Simulation summary

We ran DFT-PBE on PtSi (platinum monosilicide) in P63mc (remark: doubtful: it includes the strain energy of another functional's geometry) and found that its formation energy per atom is -0.4 eV/atom. Experiment gives PtSi (Pnma) a formation enthalpy of -120 kJ/mol (298.15 K). When PbSrRu2O6 in Fm-3m is calculated with BLYP (remark: doubtful: it includes the strain energy of another functional's geometry), the formation energy per atom is -1.4 eV/atom. When BaTi2SnO6 in P4/mmm is calculated with DFT (r2SCAN), the formation energy per atom is -2.9 eV/atom. When ScTa in P-3m1 is calculated with rSCAN, the formation energy per atom is 0.2 eV/atom. When Cd3Zn3S4Se2 in P3m1 is calculated with DFT-PBE, the formation energy per atom is -0.7 eV/atom. When GaBAsSb in P3m1 is calculated with AM05, the formation energy per atom is 0.2 eV/atom. When PtCoSe2 in R-3m is calculated with DFT-PBE, the formation energy per atom is -0.1 eV/atom. When GaBP2 in P3m1 is calculated with PBE+D3(BJ), the formation energy per atom is -0.1 eV/atom. We ran DFT-PBEsol on NaScF4 in R-3m and found that its formation energy per atom is -3.5 eV/atom. We ran DFT-PBEsol on Ca2NbPbO6 in P4/mmm and found that its formation energy per atom is -2.2 eV/atom. We ran PBE+U on Gd2CoMnO6 in P21/c and found that its formation energy per atom is -2.8 eV/atom. When LiCuI2 in Pmn21 is calculated with PET-OMAD-S (machine-learned potential), the formation energy per atom is -0.8 eV/atom. When MgTeO4 in Cmcm is calculated with DFT-PBEsol, the formation energy per atom is -1.5 eV/atom. When AlB5P6 in Amm2 is calculated with PBE+D3(BJ), the formation energy per atom is 0.2 eV/atom. When NaNiNbO4 in P4322 is calculated with PBE+U, the formation energy per atom is -2.3 eV/atom. When Cd2Mg3S4Te in R3m is calculated with DFT-PBE, the formation energy per atom is -1.0 eV/atom. When WPb2 in P6222 is calculated with PET-MAD-S 1.6 (machine-learned potential), the formation energy per atom is 1.1 eV/atom. We ran BLYP on MgZnAl4O8 in F-43m (remark: doubtful: it includes the strain energy of another functional's geometry) and found that its formation energy per atom is -3.1 eV/atom. When MoWS2Se2 in P3m1 is calculated with rev-vdW-DF2 (remark: doubtful: it includes the strain energy of another functional's geometry), the formation energy per atom is -0.8 eV/atom. We ran DFT-PBEsol on Ni2Ga in P63/mmc and found that its formation energy per atom is -0.4 eV/atom. We ran MS2 on Ga8P7As in Cm (remark: doubtful: it includes the strain energy of another functional's geometry) and found that its formation energy per atom is -0.4 eV/atom. When NaPbZrNbO6 in F-43m is calculated with revPBE (remark: doubtful: it includes the strain energy of another functional's geometry), the formation energy per atom is -2.3 eV/atom. When Cu2GaAlTe4 in I-4 is calculated with rSCAN (remark: doubtful: it includes the strain energy of another functional's geometry), the formation energy per atom is -0.4 eV/atom. When AgGaS2 (silver gallium disulfide) in R3m is calculated with MACE-MPA-0 (machine-learned potential), the formation energy per atom is -0.4 eV/atom. Measurements on AgGaS2 (I-42d) find a formation enthalpy of -302.8 kJ/mol (298 K, EMF).